- TiP-type zirconium monoarsenide (P63/mmc): DFT (PBE) cell length a 3.833 angstrom, c lattice constant 12.96 angstrom; vs measured: a = 3.8, c = 12.87 Å (hexagonal)
- Al2Ga2SiO8 (Cm), substitutional mercury on the aluminum site (Hg_Al) (6-fold site), 1 out of 4: DFT (PBE) cell length a 13.73 angstrom, unit cell dimension b 2.954 angstrom, c lattice constant 9.788 angstrom, average distance from the dopant site to its 6 nearest neighbors 2.323 angstrom, relative variation of the volume per atom 11.34 %
- Hg3Cd3STe5 (Cm), substitutional bismuth on the mercury site (Bi_Hg) (site 1 of 3), 1 out of 9: DFT (PBEsol) cell length a 16.95 angstrom, unit cell dimension b 4.549 angstrom, c lattice constant 10.72 angstrom, average distance from the dopant site to its 4 nearest neighbors 2.964 angstrom, relative variation of the volume per atom 1.613 %
- CuMg3O4 (Pm-3m), substitutional iron on the magnesium site (Fe_Mg), 1 out of 12: r2SCAN meta-GGA cell length a 4.206 angstrom, average distance from the dopant site to its 6 nearest neighbors 2.084 angstrom, relative variation of the volume per atom 0.998 %
- PtTiSi2 (Pm): DFT (PBEsol) cell length a 5.592 angstrom, unit cell dimension b 3.375 angstrom, c lattice constant 12.85 angstrom
- ZnTe (F-43m): DFT-LDA cell length a 6.005 angstrom; vs measured: a = 6.103 Å (cubic)
- AgCa, thin film exposing the (001) face, approximately 14 Å thick: DFT (PBEsol) cell length a 4.044 angstrom, unit cell dimension b 11.13 angstrom, mean nearest-neighbour distance 2.947 angstrom, geometric thickness (center to center of the outermost atoms) 11.41 angstrom
- Ag3LiO2 (Ibam): DFT (PBE) cell length a 6.071 angstrom, unit cell dimension b 10.00 angstrom, c lattice constant 5.736 angstrom, theoretical density 6.912 g/cm^3, mean nearest-neighbour distance 2.099 angstrom, average bond length from Ag to its 2 closest atoms 2.146 angstrom; vs measured: a = 5.974, b = 9.945, c = 5.694 Å (diffraction, on the paper's own axes), density = 7.04 g/cm³
- Ga2TeSe (P-6m2), Br substituting for Te, 1 in 8: PBE+D3(BJ) cell length a 3.931 angstrom, c lattice constant 16.29 angstrom, average distance from the dopant site to its 3 nearest neighbors 2.672 angstrom, relative variation of the volume per atom -0.656 %
- Hf2ZrTiN4 (P-1), O substituting for N (next to 3 Hf, 1 Ti and 2 Zr), 1 in 16: r2SCAN meta-GGA cell length a 3.172 angstrom, unit cell dimension b 5.486 angstrom, c lattice constant 5.504 angstrom, average distance from the dopant site to its 6 nearest neighbors 2.330 angstrom, relative variation of the volume per atom 0.125 %
- CSi3 (R3m): DFT (PBEsol) cell length a 3.292 angstrom, c lattice constant 18.05 angstrom
- FeRuCl6 (P-31m): rev-vdW-DF2 cell length a 6.008 angstrom, c lattice constant 5.814 angstrom
- tetragonal scheelite bismuth vanadium tetraoxide: DFT (PBEsol) cell length a 5.112 angstrom, c lattice constant 11.57 angstrom; vs measured: a = 5.147, c = 11.722 Å (tetragonal scheelite type)
- PdPtS2 (Pmm2), Sb substituting for Pt (site 2 of 2), 1 in 8: DFT (PBEsol) cell length a 3.495 angstrom, unit cell dimension b 6.139 angstrom, c lattice constant 7.007 angstrom, average distance from the dopant site to its 4 nearest neighbors 2.586 angstrom, relative variation of the volume per atom 2.446 %
- eta-Hf3N2 (R-3m): DFT (PBE) cell length a 3.223 angstrom, c lattice constant 23.37 angstrom, theoretical density 13.35 g/cm^3, mean nearest-neighbour distance 2.276 angstrom, minimum nearest-neighbour distance 2.263 angstrom; vs measured: a = 3.206, c = 23.26 Å (ε, X-ray powder diffraction)
- NiCoTe4 (P-3m1): DFT (PBE) cell length a 3.849 angstrom, c lattice constant 10.78 angstrom, theoretical density 7.539 g/cm^3, mean nearest-neighbour distance 2.570 angstrom, minimum nearest-neighbour distance 2.563 angstrom
- NaCl-type thorium monoantimonide: r2SCAN meta-GGA cell length a 6.375 angstrom, theoretical density 9.069 g/cm^3, mean nearest-neighbour distance 3.188 angstrom, minimum nearest-neighbour distance 3.188 angstrom; vs measured: a = 6.318 Å (NaCl type (B1), X-ray diffraction)
- AlInO3 (P63/mmc), substitutional phosphorus on the oxygen site (P_O) (4-fold site), 1 out of 18: r2SCAN meta-GGA cell length a 3.269 angstrom, c lattice constant 12.38 angstrom, mean shortest interatomic distance from the doping site 2.238 angstrom, relative variation of the volume per atom 5.173 %
- PtTi3 (Pm-3n), substitutional hafnium on the titanium site (Hf_Ti), 1 out of 24: DFT (PBEsol) cell length a 4.996 angstrom, average distance from the dopant site to its 14 nearest neighbors 2.935 angstrom, relative variation of the volume per atom 1.020 %
- CrMoTe4 (P-6m2): rev-vdW-DF2 cell length a 3.586 angstrom, c lattice constant 13.68 angstrom
- B2 AlRu (Pm-3m): DFT (PBEsol) cell length a 2.980 angstrom; vs measured: a = 2.992 Å (diffraction)
- GeBiSb3Te7 (P3m1): r2SCAN+rVV10 cell length a 4.296 angstrom, c lattice constant 24.19 angstrom
- titanium(IV) oxide-II, substitutional gallium on the titanium site (Ga_Ti), with 12.5% gallium: r2SCAN meta-GGA cell length a 4.532 angstrom, unit cell dimension b 5.527 angstrom, c lattice constant 4.908 angstrom, average distance from the dopant site to its 6 nearest neighbors 1.985 angstrom, relative variation of the volume per atom 0.228 %
- B4N2PAs (P3m1): DFT (PBE) cell length a 2.954 angstrom, c lattice constant 9.912 angstrom, theoretical density 3.927 g/cm^3, mean nearest-neighbour distance 1.716 angstrom, minimum nearest-neighbour distance 1.578 angstrom
- LaZn2 (Fd-3m): DFT (PBE) cell length a 8.012 angstrom
- CuNi2Co3 (P-3m1): DFT (PBE) cell length a 2.494 angstrom, c lattice constant 12.28 angstrom
- Ni2Cl3Br (C2/m): rev-vdW-DF2 cell length a 12.10 angstrom, unit cell dimension b 6.994 angstrom, c lattice constant 6.117 angstrom, theoretical density 4.090 g/cm^3, mean nearest-neighbour distance 2.408 angstrom, β (conventional cell) 107.7 degrees
- Ni8GeSi3 (Pm): DFT (PBEsol) cell length a 4.951 angstrom, unit cell dimension b 3.722 angstrom, c lattice constant 7.050 angstrom
- MnFeC2O6 (R-3), Ga substituting for C, 1 in 8: DFT (PBEsol) (remark: not the ground state) cell length a 4.781 angstrom, c lattice constant 15.14 angstrom, average distance from the dopant site to its 3 nearest neighbors 1.769 angstrom, relative variation of the volume per atom 2.552 %
- GaMo6As (Pm-3), substitutional tin on the arsenic site (Sn_As), 1 out of 4: DFT (PBE) cell length a 4.980 angstrom, average distance from the dopant site to its 12 nearest neighbors 2.836 angstrom, relative variation of the volume per atom 1.294 %
- NiPt2Fe (P4/mmm): DFT (PBE) cell length a 2.720 angstrom, c lattice constant 7.403 angstrom, theoretical density 15.30 g/cm^3, mean nearest-neighbour distance 2.668 angstrom, minimum nearest-neighbour distance 2.667 angstrom; vs measured: a = 3.871, c = 3.635 Å (ferronickelplatinum), density = 15.39 g/cm³ (ferronickelplatinum)
- hedenbergite (FeCaSi2O6), substitutional nitrogen on the oxygen site (N_O) (site 1 of 3), with 8.33% nitrogen: DFT (PBEsol) cell length a 9.906 angstrom, unit cell dimension b 8.823 angstrom, c lattice constant 5.246 angstrom, mean shortest interatomic distance from the doping site 1.661 angstrom, relative variation of the volume per atom 0.213 %